First-principles data

HSE06 predicts that BaMnRuH6 (P63mc) has a theoretical least direct gap of 3.48 eV. r²SCAN+U predicts that Fe2O(SO4)2·8H2O (P-1) has a theoretical least direct gap of 3.35 eV. In the lab, RbF (Fm-3m) shows a band gap of 10.3 eV. HSE06 predicts that B1 RbF has a theoretical least direct gap of 7.91 eV. HSE06 predicts that Cu2InGaSe4 (I-4) has a theoretical least direct gap of 1.08 eV and a theoretical band gap with spin-orbit coupling of 0.99 eV. r²SCAN predicts that MnAl2VSe5 (P3m1) has a theoretical least direct gap of 1.02 eV. HSE06 predicts that Ba3LaGaIr2O12 (R3m) has a theoretical least direct gap of 1.74 eV. r²SCAN+U predicts that CrSbO4 (I41md) has a theoretical least direct gap of 2.12 eV. r²SCAN gives NiAl2ZrN4 (Pc) a theoretical least direct gap of 0.36 eV.